DFT results

BaAu2O4 [I41/a] / r2SCAN+U / mean atomic volume 15.4 Å³/atom; vs experimental value: volume = 15.14 Å³/atom (diffraction)
Li3Al2 [R-3m] / optB86b-vdW / mean atomic volume 16.1 Å³/atom
Al2La4O9 [P21/c] / HSE06 / theoretical band gap 5.75 eV
Ga3Cu2Er3 [Cmcm] / r2SCAN / r2SCAN plasma frequency 3.30 eV / r2SCAN resistivity of a square wire of width 8 nm at 300 K 38.5 uOhm cm / electrical resistivity due to phonon scattering at 77 K, calculated with Ziman's formula and the r2SCAN functional 9.25 uOhm cm / Drude momentum relaxation time at T = 300 K calculated with r²SCAN 9.5 fs / temperature coefficient of the phonon-limited resistivity at 300 K in r2SCAN 0.348 % per K / resistivity anisotropy ρ_max/ρ_min (r2SCAN) 2.73
ScP5O14 [Pnma] / Slack's formula on r2SCAN's elastic constants / phonon thermal conductivity at T = 300 K (Slack model) 1.1 W m⁻¹ K⁻¹
Ag2SiF6 [C2/m] / G0W0@r2SCAN, with spin-orbit coupling where it matters, at 300 K / electron DOS effective mass (G0W0) 0.54 m₀
Nb2Ba3O7 [I4/mmm] / r2SCAN, from the elastic constants / vL (polycrystal) 6.01 km s⁻¹ / polycrystalline shear wave velocity vs 3.27 km s⁻¹ / ΘD (elastic) 437 K
AgLa4Te3 [P2/c] / r2SCAN+rVV10 / theoretical band gap 0.00 eV
VP6O12 [R-3] / r2SCAN / density ρ 2.54 g/cm³ / signed distance to the hull of all other phases (positive above) 375 meV atom⁻¹ / cohesive energy (E_coh) 4.84 eV per atom / electronic DOS g(EF) 0.23 per eV per atom
CuCd2P2O8 [P-1] / r2SCAN+U / mean atomic volume 12.6 Å³/atom; vs experimental value: volume = 12.51 Å³/atom (295 K, diffraction)
CaPdIn2 [Cmcm], (170) surface / r2SCAN / surface energy σ 0.83 J/m^2
KLaTiNbO6 [F-43m] / r2SCAN / transport spin polarisation Pt (negative for minority spin) 0.00 % / lowest intraband plasma frequency over all polarization directions 3.50 eV / highest Drude plasma frequency along any direction 3.50 eV / product of bulk resistivity and electron mean free path 20.4 10⁻¹⁶ Ω m² / minimum ρλ over the transport axes 20.4 10⁻¹⁶ Ω m² / ρλ figure of merit along the least favorable axis 20.4 10⁻¹⁶ Ω m²
Au2CuSbTe4 [I-42m] / r2SCAN+rVV10 / magnetization M 0.00 μ_B/atom
Sc4Ba3O9 [R-3c] / r2SCAN / mean atomic volume 14.4 Å³/atom
ScAlN2 [Pna21] / r2SCAN / magnetization M 0.00 μ_B/atom
In4Ac [Imma] / r2SCAN+rVV10 / plasma frequency ωp along a 4.64 eV / Drude plasma frequency for E ∥ b 3.81 eV / c-axis plasma energy ħω_p 4.11 eV / highest Drude plasma frequency along any direction 4.64 eV
MgY3O [Pm-3m] / r2SCAN / electron–phonon coupling constant times mean square phonon energy 125 meV² / ω_log (r2SCAN, with any SOC correction) 19.3 meV
Rb2Sb4O11 [C2/m], (001) surface / r2SCAN / surface energy σ 0.82 J/m^2
K2Pb2Ge2O7 [P-3] / r2SCAN / bulk elastic modulus 44 GPa
wurtzite-derived CdGeN2 / r2SCAN+rVV10 / magnetization M 0.00 μ_B/atom
Ta2Ba3O7 [I4/mmm] / HSE06 / theoretical band gap 0.00 eV
TaGeSi [P3212] / the bands' velocities (r2SCAN, with PBEsol's spin-orbit correction) / Drude plasma frequency from r2SCAN, SOC-corrected where applicable 3.61 eV
Ti6Sr2O11N2 [C2/m] / r2SCANh / formation energy per atom -3.11 eV per atom
GaYBa2Te5 [Cmc21] / r2SCAN+rVV10 / mean atomic volume 35.5 Å³/atom; vs experimental value: volume = 34.73 Å³/atom (153 K, diffraction)
CoMnB [Fmmm] / r2SCAN / rigidity modulus 143 GPa / Young's modulus of elasticity 346 GPa
HgPdSr2 [Fm-3m], spin-orbit: if heavy / Eliashberg theory (on r2SCAN's linear response, with PBEsol's spin-orbit correction) / ξ_clean (r²SCAN, incl. spin-orbit coupling correction, if any) 5270 nm / λ × mean-squared phonon energy from r2SCAN (SOC correction included, if any) 25 meV²
GaSr4Si3 [Pmm2] / anisotropic Eliashberg theory in r2SCAN / anisotropic Eliashberg Tc (r2SCAN, with any spin-orbit correction) 0.0 K
ScTi4S8 [R-3m] / a learned potential, quasi-harmonic to first order, on a structure that the potential relaxed and DFT didn't / orientationally averaged coefficient of linear thermal expansion α at 300 K from a machine-learned interatomic potential 12.0 ppm/°C / average coefficient of linear thermal expansion between 300 and 1000 K from a machine-learned interatomic potential 13.0 ppm/°C / thermodynamic Grüneisen parameter at 300 K computed with a machine-learned interatomic potential 1.225 / αV KT (300 K, ML potential) 2.41 MPa/K / a-axis CTE at 300 K (MLIP) 12.0 ppm/°C / linear thermal expansion coefficient along the b axis at 300 K from a machine-learned potential 12.0 ppm/°C
BiCdPt [F-43m] / r2SCAN / bulk elastic modulus 97 GPa
Co3Ta2Si [P63/mmc] / r2SCAN / formation energy per atom -0.40 eV per atom
Ga2Cu2SeS3 [C2] / DD-r2SCANH with spin-orbit coupling / difference between the lowest direct and fundamental band gaps (E_dir − Eg) in DD-r2SCANH 0.00 eV
AlHf2 [I4/mcm] / r2SCAN / bulk elastic modulus 116 GPa